Computed values

[r²SCAN] orthorhombic Sn3CoMn2 (Cmmm) (remark: doubtful): volume per atom = 19.3 Å³ per atom
[PET-OMat-S (machine-learned potential)] monoclinic ordered InP0.375Sb0.625 (Cm), Cm ordering, 29% unlike pairs: volume per atom = 32.5 Å³ per atom
[GGA-PBEsol] tetragonal NbRbCsCl4Br2 (I-4m2), [001] axis strained uniaxially by +1.5%: volume per atom = 30.1 Å³ per atom
[GGA-PBEsol] tetragonal InRh6Ir (P4/mmm), [001] axis strained uniaxially by +3%: volume per atom = 14.4 Å³ per atom
[PET-OMat-S (machine-learned potential)] tetragonal ZnCdNi2Se4 (I-42m): volume per atom = 22.5 Å³ per atom
[GGA-PBEsol] chalcopyrite AgAlSe2 (I-42d): volume per atom = 24.1 Å³ per atom [experiment: volume 23.83 Å³/atom (diffraction)]
[GGA-PBEsol] willemite-II Si3N4 (I-43d), +0.5% isotropic strain within the (001) plane: volume per atom = 9.7 Å³ per atom [experiment: unstrained Si3N4 (P63/m): volume 10.39 Å³/atom (150 K, diffraction)]
[HSE] hexagonal WC (P-6m2), [1-100] axis strained uniaxially by +1.2%: volume per atom = 10.4 Å³ per atom [experiment: unstrained WC (P-6m2): volume 10.32 Å³/atom (diffraction)]
[HSE] orthorhombic Ta2MgS4 (Imm2), at 12 GPa: volume per atom = 16.4 Å³ per atom
[r2SCAN+D3(BJ)] rhombohedral Sb2Te3 (R-3m): volume per atom = 32.7 Å³ per atom [experiment: volume 31.97 Å³/atom (302 K, diffraction)]
[r²SCAN] orthorhombic Al6AsSb5 (Pmm2): volume per atom = 28.4 Å³ per atom
[PET-OMat-S (machine-learned potential)] tetragonal MgFeMnV (P4/nmm): volume per atom = 14.0 Å³ per atom